First-principles data

Calculations on Heusler TaRu₂Al (space group #225) with MACE-MPA-0 (machine-learned potential) yield a cell volume per atom of 14.8 A^3/atom. Calculations on PtZn₂Al (space group #194) with BEEF-vdW yield a cell volume per atom of 16.2 A^3/atom. With DFT (LDA), we obtain for A15 Nb₃Rh a cell volume per atom of 16.3 A^3/atom. As measured, Nb3Rh (Pm-3n) has a volume of 16.73 Å³/atom (diffraction). Calculations on C (space group Fd-3m) (+3% biaxial strain in the (110) plane) with DFT-PBEsol yield a cell volume per atom of 5.9 A^3/atom. Experiment gives unstrained C (Fd-3m) a volume of 5.67 Å³/atom (313 K, diffraction). Calculations on Na₂AgNbO₄ (space group #121) with hybrid DFT (HSE06) yield a cell volume per atom of 16.1 A^3/atom. Calculations on Ag₂CuPSe₄ (space group #82) with MACE-MPA-0 (machine-learned potential) yield a cell volume per atom of 24.0 A^3/atom. With DFT (r2SCAN), we obtain for MnCoNi₄ (space group #25) a cell volume per atom of 11.1 A^3/atom. Calculations on Pb3Sn3S2Se4 (space group P-3m1) (+1.5% uniaxial strain along [1-100]) with DFT-PBEsol yield a cell volume per atom of 26.5 A^3/atom. Calculations on Li₂SiSSe₂ (space group #44) with PET-OMat-S (machine-learned potential) yield a cell volume per atom of 21.7 A^3/atom. With WC, we obtain for Rh₂Sn₃Pb (space group #42) a cell volume per atom of 20.4 A^3/atom. With PET-MAD-S 1.6 (machine-learned potential), we obtain for Sn2PbSi (space group P3m1) (at 4.5 GPa) a cell volume per atom of 30.1 A^3/atom. Calculations on GaAlAsSb (space group #156) (under an applied pressure of 2 GPa) with MS2 yield a cell volume per atom of 25.0 A^3/atom. Calculations on PtS2Cl6 (space group P-1) (at 8 GPa) with rVV10 yield a cell volume per atom of 20.2 A^3/atom. With DFT-PBEsol, we obtain for K3Zn2F7 (space group I4/mmm) (+1.6% biaxial strain in the (100) plane) a cell volume per atom of 14.8 A^3/atom. As measured, unstrained K3Zn2F7 (I4/mmm) has a volume of 14.60 Å³/atom (diffraction). With GAM, we obtain for Pb4SnS4Se (space group R-3m) (-1% biaxial strain in the (0001) plane) a cell volume per atom of 28.7 A^3/atom. With DFT (r2SCAN), we obtain for Sr₂CaSe₃ (space group #164) a cell volume per atom of 29.3 A^3/atom. With DFT-PBEsol, we obtain for tetrarooseveltite (bismuth orthoarsenate) (-1% (110) biaxial strain) a cell volume per atom of 12.5 A^3/atom. As measured, unstrained BiAsO4 (I41/a) has a volume of 12.58 Å³/atom (diffraction). Calculations on HfTa₂W₃ (space group #38) with DFT (r2SCAN) yield a cell volume per atom of 17.3 A^3/atom. Calculations on Zr₃AgZn₂ (space group #123) (+0.8% (001) biaxial strain) with r2SCAN+rVV10 yield a cell volume per atom of 18.8 A^3/atom. With GFN1-xTB (tight binding), we obtain for In₄N₃Sb (space group #6) (remark: doubtful: it relaxed to a cell whose proportions differ from the given one's by over 8%) a cell volume per atom of 19.4 A^3/atom. Calculations on SnGeSi₆ (space group #25) (under an applied pressure of 3 GPa) with MS2 yield a cell volume per atom of 21.3 A^3/atom. Calculations on BaPdCuAl (space group #160) with hybrid DFT (HSE06) yield a cell volume per atom of 24.3 A^3/atom. Calculations on Cs₂ZrCl₄Br₂ (space group #12) with DFT-PBEsol yield a cell volume per atom of 31.8 A^3/atom. Calculations on gamma-trigermanium tetranitride (ε_[001] = -1%, uniaxial) with PET-OMAD-S (machine-learned potential) yield a cell volume per atom of 9.9 A^3/atom.